{"compound": "B1 SrSe", "method": "rVV10", "calculated bandgap energy [eV]": 2.1, "observed": "optical gap = 3.73 eV (NaCl type, 300 K, absorption edge)"}
{"compound": "HgTe (mercury telluride)", "space_group": "F-43m", "method": "PBE0", "calculated bandgap energy [eV]": 0.4, "observed": "band gap = 0 eV (a semimetal, at an unstated temperature)"}
{"compound": "KAsSe2", "space_group": "Cc", "method": "HSE06 hybrid DFT", "calculated bandgap energy [eV]": 2.4}
{"compound": "rutile RuO2", "method": "HSE06 hybrid DFT", "calculated bandgap energy [eV]": 0.6, "observed": "band gap = 0 eV (a metal, no gap)"}